First-principles data

Calculations on Sr4TeS3 in Pm-3m with DFT (PBEsol) yield a volume of 29.3 Å³/atom. As measured, SrAgP (P63/mmc) has a volume of 23.09 Å³/atom (diffraction). With DFT (PBEsol), we obtain for SrAgP in P6̄m2, hexagonal a volume of 22.8 Å³/atom. With DFT (LDA), we obtain for ZnGa₂SiAs₄ in I4̄2m, tetragonal a volume of 21.5 Å³/atom. When RbAuF4 (I4/mcm) is measured, the volume is 18.86 Å³/atom (diffraction). Calculations on rubidium tetrafluoroaurate in Immm, orthorhombic with r²SCAN+D3(BJ)-ATM yield a volume of 16.7 Å³/atom. With MACE-MPA-0 (machine-learned potential), we obtain for TiVO₄ in Pnc2, orthorhombic a volume of 10.5 Å³/atom. Calculations on HfNb₃CN₃ in Pm3̄m, cubic with DFT (PBEsol) yield a volume of 10.8 Å³/atom. Calculations on Al₂NP in Pmn2₁, orthorhombic (under 12 GPa pressure) with MS-B86bl yield a volume of 13.6 Å³/atom. Calculations on AgAuI2 in C2/m with DFT (r2SCAN) yield a volume of 35.2 Å³/atom. Experimentally, ZrO2 (P42/nmc) has a volume of 11.13 Å³/atom (diffraction). With PET-OMat-S+D3(BJ) (machine-learned potential), we obtain for t-zirconia a volume of 11.3 Å³/atom. Measurements on unstrained GdScO3 (Pnma) find a volume of 12.47 Å³/atom (diffraction). With rigid-ion Morse (force field), we obtain for gadolinium scandate in Pnma, orthorhombic (-3% uniaxial deformation along [001]) a volume of 12.5 Å³/atom. Experiment gives KAs4O6Br (P6/mmm) a volume of 17.86 Å³/atom (diffraction). Calculations on KAs₄O₆Br in P6/mmm, hexagonal with PET-MAD-S 1.6 (machine-learned potential) yield a volume of 18.1 Å³/atom. Calculations on SrAgIn in C2/m, monoclinic with PET-OMat-S (machine-learned potential) yield a volume of 28.5 Å³/atom. Calculations on Ge₃Sn₂SeTe₄ in I4mm, tetragonal with r²SCAN+SOC yield a volume of 28.9 Å³/atom. With r²SCAN+rVV10, we obtain for Ta₂CN in P3m1, trigonal ((0001)-plane biaxial strain: -2%) a volume of 13.1 Å³/atom. With DFT (r2SCAN), we obtain for WRuCu₂ in Ama2, orthorhombic a volume of 13.2 Å³/atom. With r²SCAN+rVV10, we obtain for Ge₅SnS₅Te in P3m1, trigonal (remark: doubtful: it relaxed to a cell whose proportions differ from the given one's by over 8%) a volume of 24.2 Å³/atom.